When ZnFeP2O7 (#1) is calculated with HSE, the calculated bandgap energy is 3.85 eV.
We ran vdW-DF on In2GaAlSb3P (#8) and found that its calculated bandgap energy is 0.00 eV.
When Sb2S2Se (#166) (-1.5% biaxial strain in the (0001) plane) is calculated with LDA (VWN), the calculated bandgap energy is 0.57 eV. As measured, Sb2S2Se (alloy, Pnma) has a band gap of 1.42 eV (film, optical transmission).
We ran r2SCAN+rVV10 on Ge3Se (#63) and found that its calculated bandgap energy is 0.00 eV.
We ran evGW0@r2SCAN on the yttrium gold sulfide YAuS2 (#166) and found that its calculated bandgap energy is 3.26 eV.
When ZnAt2 (#15) is calculated with DD-RSH-CAM, the calculated bandgap energy is 3.86 eV.
We ran GW (G0W0@HSE06) on Ga6As5Sb (#115) (on the lattice of Al6As5Sb) and found that its calculated bandgap energy is 1.30 eV.
We ran HSE06+D3(BJ) on ScIn3Se4Te2 (Cm) and found that its calculated bandgap energy is 0.49 eV.
We ran r2SCAN+D3(BJ) on LaAlSb2S6 (R3m) and found that its calculated bandgap energy is 1.20 eV.
When the potassium magnesium copper sulfide KMgCuS2 (#13) (at 1.5 GPa) is calculated with vdW-DF2, the calculated bandgap energy is 2.62 eV.
We ran HSE on the indium gallium aluminum nitride InGa3AlN5 (#160) and found that its calculated bandgap energy is 1.94 eV.
When the rubidium sodium sulfide RbNaS (#129) is calculated with GW (G0W0@PBE), the calculated bandgap energy is 4.09 eV.
We ran HISS on the hafnium gold aluminum silicide Hf3AuAl3Si2 (#189) and found that its calculated bandgap energy is 0.00 eV.
We ran SCAN+rVV10 on the titanium tungsten silicide Ti2WSi6 (#21) and found that its calculated bandgap energy is 0.00 eV.
We ran GW (G0W0@r2SCAN) on Ge2SSe3 (#8) (-1.2% biaxial strain in the (001) plane) and found that its calculated bandgap energy is 2.67 eV.
When spinel CdIn2O4 (Fd-3m) (+1.2% biaxial strain in the (111) plane) is calculated with HSE, the calculated bandgap energy is 2.45 eV.